rhombohedral PbZrS3 [R3m]
functional: rev-vdW-DF2
average volume per atom: 24.6 Å^3/atom
experiment: PbZrS3 (Pnma): volume 23.63 Å³/atom (diffraction)

trigonal ordered Ga0.5Al0.5N [P3m1], [11-20] axis strained uniaxially by +2%
functional: DFT (PBEsol)
calculated band gap Eg: 2.71 eV

Pb2HfTiO6 [P4/mmm], started as P4/mmm
functional: DFT (PBE)
ΔEf: -2.39 eV per atom

orthorhombic La2PdNiGa4 [Amm2], [010] axis strained uniaxially by +1%
functional: DFT (PBEsol)
maximum distance from La to its first-shell neighbors: 3.414 Å
mean transverse strain ε_trans: -0.262 %

tetragonal NbZrCrN3 [I4mm]
functional: SevenNet-0 (machine-learned potential)
remark: not the ground state
lowest optical-branch frequency at the BZ center (negative for an imaginary mode): 72.87 cm⁻¹

orthorhombic Sn4C3Ge [Amm2]
functional: PET-MAD-S 1.6 (machine-learned potential)
GH: 45.03 GPa
polycrystalline Young's modulus (Hill): 116.5 GPa
VRH Poisson's ratio: 0.294
HV (empirical estimate): 6.799 GPa
aggregate compressional wave velocity VP: 4.910 km/s
polycrystalline shear wave velocity: 2.651 km/s

monoclinic TiSiO4 [C2]
functional: DFT (PBEsol)
average volume per atom: 18.7 Å^3/atom

NbS2Cl2, two-dimensional crystal, keeping the NbS2Br2 lattice
functional: DFT-LDA
ionization potential (IP): 5.93 eV

trigonal CuZnO2 [P3m1]
functional: MACE-MPA-0 (machine-learned potential)
average volume per atom: 12.1 Å^3/atom

orthorhombic In3GaTe3Se [Immm], [100] axis strained uniaxially by +1.6%
functional: DFT (r2SCAN)
maximum distance from Te to its first-shell neighbors: 3.132 Å
mean transverse strain ε_trans: -0.322 %

trigonal MgCd2ZnO4 [P3m1]
functional: DFT (PBE)
lowest optical-branch frequency at the BZ center (negative for an imaginary mode): 38.75 cm⁻¹

orthorhombic ZrTaC2 [Pmm2]
functional: WC
density of states within about 0.2 eV of the Fermi energy: 0.682 states/eV per atom
⟨vF⟩: 3.127 10⁵ m/s

α-ZrSi [Pnma]
functional: vdW-DF-cx
density of states within about 0.4 eV of the Fermi energy: 0.311 states/eV per atom

tetragonal BaAg3Ga4 [P4/mmm]
functional: PET-OMat-S (machine-learned potential)
stiffness matrix element C44: 11.99 GPa
VRH Poisson's ratio: 0.369
aggregate compressional wave velocity VP: 3.208 km/s
polycrystalline shear wave velocity: 1.462 km/s
Debye temperature (elastic): 172.9 K

monoclinic Zr4S3Se3Te2 [Pm]
functional: PBE+D3(BJ)
ΔEf: -1.20 eV per atom

rhombohedral HfSnO4 [R-3m]
functional: DFT (PBEsol)
calculated band gap Eg: 1.98 eV